B1 ZrN
functional: r²SCAN
compression modulus: 264 GPa
measured: bulk modulus = 248 GPa

CaSO (Imm2, #44)
functional: r2SCAN+D3(BJ)-ATM
remark: without LO-TO splitting
top zone-centre optical mode: 741 cm⁻¹

LaAu2ScO4 (lanthanum gold scandium oxide) (C2/m, #12)
functional: optPBE-vdW
calculated band-gap energy: 2.41 eV

intermetallic Mo3Cd (Pm-3n, #223)
functional: GGA-PBEsol
Poisson's ratio ν_H in the Hill approximation: 0.350
longitudinal sound velocity v_l (polycrystalline): 5.636 km s⁻¹
polycrystalline transverse sound velocity: 2.706 km s⁻¹
Debye characteristic temperature from elastic data: 359.9 K

intermetallic Ru3Rh2Co2 (R-3m, #166)
functional: MACE-MPA-0 (machine-learned potential)
ΔH_f: 0.13 eV per atom

intermetallic Ir2PtNi (Pmm2, #25)
functional: vdW-DF2
remark: doubtful: it includes the strain energy of another functional's geometry
ΔE relative to I-4m2: -6.60 meV per atom

AlB4N5 (I-4, #82), -3% uniaxial strain along [001]
functional: HSE
calculated band-gap energy: 5.04 eV

Sc3SbIn2F14 (Imm2, #44)
functional: GGA-PBEsol
remark: doubtful
m_e*: 3.87 m_0

Y3PdNiCuGa3 (P-6)
functional: SevenNet-0 (machine-learned potential)
remark: doubtful: it relaxed to a cell whose proportions differ from the given one's by over 8%
ΔH_f: -0.69 eV per atom

intermetallic Ti3Pd4 (I4/mmm, #139)
functional: HSE12s
calculated band-gap energy: 0.00 eV

AgMnTiSe4 (silver manganese titanium selenide) (Imma, #74)
functional: GGA-PBEsol
calculated band-gap energy: 0.00 eV

4H-ZnS, -0.5% biaxial strain in the (11-20) plane
functional: HSE
cell volume per atom: 19.9 Å³/atom
measured: unstrained ZnS (4-layer polytype, P63mc): volume = 19.81 Å³/atom (diffraction)

C4H8N3O4P (P1, #1), at 1.5 GPa
functional: SevenNet-0+D3(BJ) (machine-learned potential)
cell volume per atom: 8.9 Å³/atom
measured: C4H8N3O4P (P1) at ambient pressure: volume = 9.61 Å³/atom (293 K, diffraction)

Pb2Lu2O5 (P4/mmm), on the lattice of Ba2Lu2O5
functional: HISS+SOC
m_e*: 0.35 m_0

WCo2Zn (P4/mmm), -0.8% biaxial strain in the (001) plane
functional: rMS-RPBEl
cell volume per atom: 12.1 Å³/atom

MgNi2B2 (magnesium nickel boride) (I4/mmm, #139)
functional: r²SCAN
lowest optical phonon frequency at Γ (imaginary shown as negative): 220.3 cm⁻¹